Computed values

DFT-PBEsol run on TiIrGe₂ (No. 31) finished: energy of formation = -0.47 eV per atom
PBE+U run on TlCdVF₇ (No. 63) finished: energy of formation = -2.68 eV per atom
DFT (LDA) run on LaAgOSe (No. 156) finished: energy of formation = -1.78 eV per atom
WC run on NbMoSi₄ (No. 65) finished: energy of formation = -0.55 eV per atom
SevenNet-l3i5 (machine-learned potential) run on α-trisilicon tetranitride finished: energy of formation = -1.14 eV per atom [observed: formation enthalpy = -828.7 kJ/mol (powder, 298.15 K, fluorine combustion calorimetry)]
DFT-PBE run on ordered Sn₀.₅Si₀.₅C (No. 156), P3m1 chemical order, 12% hetero-pairs (remark: doubtful: it includes the strain energy of another functional's geometry) finished: energy of formation = 0.49 eV per atom
DFT-PBEsol run on In₃O₄ (No. 227) (remark: doubtful: it includes the strain energy of another functional's geometry) finished: energy of formation = -1.51 eV per atom
MACE-MPA-0 (machine-learned potential) run on YGa2 (P6/mmm) finished: energy of formation = -0.68 eV per atom [observed: formation enthalpy = -204.3 kJ/mol (powder, high-temperature direct synthesis calorimetry)]
DFT-PBE run on ordered Hf₀.₅Zr₀.₅C (No. 123) finished: energy of formation = -0.97 eV per atom
DFT-PBE run on BaLa₂Cu₂O₆ (No. 139) finished: energy of formation = -2.30 eV per atom
LAK run on Hf₂Ti₂CN₃ (No. 160) (remark: doubtful: it includes the strain energy of another functional's geometry) finished: energy of formation = -1.62 eV per atom
DFT-PBE run on CaPbTi₂O₆ (No. 121) finished: energy of formation = -2.68 eV per atom
PET-OMAD-S (machine-learned potential) run on ordered Sb₀.₅As₁.₅In (No. 187) finished: energy of formation = 0.04 eV per atom
DFT (LDA) run on ordered W₀.₅Mo₀.₅O₃ (No. 25) (remark: doubtful: it includes the strain energy of another functional's geometry) finished: energy of formation = -2.32 eV per atom
DFT (LDA) run on SrCaVO₄ (No. 107) finished: energy of formation = -3.18 eV per atom
DFT-PBE run on WMo₂C₃ (No. 187) finished: energy of formation = -0.19 eV per atom
PET-OMAD-S (machine-learned potential) run on TaSiC₂ (No. 156), P3m1 chemical order, 12% hetero-pairs finished: energy of formation = -0.05 eV per atom
revPBE run on MoSiC2 (P3m1), P3m1 order with 12% unlike pairs (remark: doubtful: it includes the strain energy of another functional's geometry) finished: energy of formation = 0.12 eV per atom
PW91 run on ordered AlP₀.₇₅As₀.₂₅ (No. 8) (remark: doubtful: it includes the strain energy of another functional's geometry) finished: energy of formation = -0.64 eV per atom
PBE+D3(BJ)+SOC run on tin(IV) sulfide (SnS₂) (No. 122) (remark: doubtful: it includes the strain energy of another functional's geometry) finished: energy of formation = -0.41 eV per atom [observed: SnS2 (P-3m1): formation enthalpy = -154 kJ/mol (298 K)]
revTPSS run on ordered PbGe₂.₅Si₂.₅ (No. 156) (remark: doubtful: it includes the strain energy of another functional's geometry) finished: energy of formation = 0.24 eV per atom
SCAN run on InAl₂PAs₂ (No. 44) (remark: doubtful: it includes the strain energy of another functional's geometry) finished: energy of formation = -0.53 eV per atom
DFT-PBEsol run on LaSc₂LuO₆ (No. 155) (remark: doubtful: it includes the strain energy of another functional's geometry) finished: energy of formation = -3.52 eV per atom
PW91 run on ordered W₀.₅Mo₀.₅S₂, isolated sheet finished: energy of formation = -0.88 eV per atom